First-principles data

According to r2SCAN meta-GGA, LiSi2N3 (P61) has a calculated energy gap of 4.8 eV. Experimentally, LiSi2N3 (Cmc21) has a band gap of 6.4 eV (powder).
According to r2SCAN meta-GGA, B2 nickel monoaluminide (Pm-3m) has a calculated energy gap of 0.0 eV. In experiments on NiAl (Pm-3m), the band gap is 0 eV (CsCl structure, metallic, no gap).
According to DFT (PBE), Fe7Ta4Si6 (Im-3m) has a largest atomic magnetic moment of 0.43 Bohr magnetons, a magnetisation μ0M of 0.11 T and an absolute spin polarisation at the Fermi level of 90 %.
At the r2SCAN+U level, Na3Cr3TiO8 (R-3m) shows a density of 4.06 g/cc and a decomposition energy (negative if stable) of 11 meV atom⁻¹.
According to HSE06 hybrid DFT, Th2BaRaO6 (Pmn21) has a calculated lowest direct bandgap of 5.26 eV, a density of 8.31 g/cc and a decomposition energy (negative if stable) of 8 meV atom⁻¹.
At the DFT (PBE) level, MnS3 (Pnma) shows a largest atomic magnetic moment of 1.17 Bohr magnetons, a magnetisation μ0M of 0.18 T, an absolute spin polarisation at the Fermi level of 32 % and a min(E_non-FM) − EFM of 18 meV per magnetic atom.
At the r2SCAN meta-GGA level, PtMn4 (C2/m) shows an E_form of -0.4 eV/atom.
According to r2SCAN meta-GGA, VCa2O4Cl (Pbcm) has a density of 3.09 g/cc, a decomposition energy (negative if stable) of -15 meV atom⁻¹ and a cohesive energy per atom of 5.77 eV/atom. When it is measured, the density is 3.07 g/cm³ (spodiosite type, orthorhombic, X-ray).